First-principles data

Formula; Space group; Case; Functional; Remark; Result; lab value
trigonal PtSe4Ta; P-3m1; -; DFT (LDA); doubtful: it includes the strain energy of another functional's geometry; energy of formation -0.56 eV/atom; -
rhombohedral CaCl6In2Sr; R3; -; AM05; -; hole mass (harmonic mean over directions) 4.508 m_e; -
LaF3; P63/m; -; WC; -; theoretical band gap 6.63 eV; LaF3 (P-3c1): band gap = 11.2 eV (at an unstated temperature)
orthorhombic Bi2SbZr3; Cmcm; -; DFT (r2SCAN); -; volume 24.8 Å³/atom; -
rhombohedral ordered Cd0.25Hg0.75Se; R3m; -; PET-MAD-S 1.6+D3(BJ) (machine-learned potential); -; "elastic constant C44 10.38 GPa; Poisson's ratio (Hill average) 0.385; longitudinal speed of sound in a polycrystal 2.979 km/s; transverse speed of sound in a polycrystal 1.289 km/s; elastic Debye temperature 141.1 K"; -
trigonal AsPZn; P3m1; -; DFT-PBEsol; -; bulk modulus 81 GPa; -
rhombohedral Al2N8Sc3Y3; R3m; -; DFT (r2SCAN); -; volume 11.8 Å³/atom; -
orthorhombic Ga2HfO2Ti5; Amm2; -; HSE12s; -; density of states within about 0.2 eV of the Fermi level 0.452 states/eV per atom; -
rhombohedral C3GeSi10; R3m; -; rev-vdW-DF2; -; density of states within about 0.4 eV of the Fermi level 0.141 states/eV per atom; -
tetragonal FeNb5; P4/mmm; -; DFT (r2SCAN); -; "density 8.515 g/cm³; mean distance to the nearest neighbour 2.780 Å; lattice constant a 3.236 Å; lattice constant c 9.688 Å; mean distance from the Fe site to its 8 nearest neighbours 2.733 Å"; -
cubic InSr; Pm-3m; -; HSE12s; -; "longitudinal speed of sound in a polycrystal 3.261 km/s; transverse speed of sound in a polycrystal 1.897 km/s; elastic Debye temperature 194.0 K"; -
Ti5MoCo4; P4/mmm; -; SOGGA; -; volume 13.1 Å³/atom; -
InGa7Te2Se6; P3m1; at 4 GPa; BEEF-vdW; -; volume 25.5 Å³/atom; -
In3GaP2Sb2; Pm; -; SevenNet-l3i5 (machine-learned potential); -; volume 29.9 Å³/atom; -
monoclinic Cd4HgSe3Te2; Cm; ε_biax = +3% in the (100) plane; Stillinger-Weber (force field); -; "energy relative to the unstrained cell 14.81 meV/atom; mean in-plane stress, positive in tension 2.544 GPa"; -
B2 CoFe; Pm-3m; -; optB86b-vdW; -; "density of states within about 0.2 eV of the Fermi level 0.847 states/eV per atom; mean Fermi velocity 3.167 10⁵ m/s; spin polarisation near the Fermi level -68.75 %; largest spin moment on one atom 2.687 μB"; ordered moment = 2.9 μB (for Fe, ordered alloy, neutron diffraction and magnetometer)
Cs2SnF6; Fm-3m; -; DFT (r2SCAN); -; theoretical smallest direct gap 6.783 eV; -
tetragonal AsB2P; I-42d; uniaxial strain ∥ [001]: -0.8%; GFN1-xTB (tight binding); -; volume 12.5 Å³/atom; -
rhombohedral Pb4S5Sn; R-3m; -; DFT-PBEsol; -; energy of formation -0.53 eV/atom; -
orthorhombic CrHf2N4Zr; Pmmm; -; MS1; -; volume 11.1 Å³/atom; -
Mg7Tl; P-6m2; -; MACE-MPA-0 (machine-learned potential); -; volume 23.1 Å³/atom; -
rhombohedral AlBSb2; R3m; -; DFT (r2SCAN); -; "elastic constant C33 168.2 GPa; elastic constant C44 37.63 GPa; Poisson's ratio (Hill average) 0.235; Vickers hardness (empirical estimate) 6.704 GPa; longitudinal speed of sound in a polycrystal 5.104 km/s; transverse speed of sound in a polycrystal 3.003 km/s"; -
orthorhombic HfO2; Pbcn; uniaxial strain ∥ [001]: +1.5%; SevenNet-0 (machine-learned potential); -; "energy relative to the unstrained cell 1.817 meV/atom; uniaxial stress, positive in tension 3.137 GPa"; -
hexagonal Rn; P63/mmc; -; HSE06+D3; -; mean electron mass 0.37 m_e; -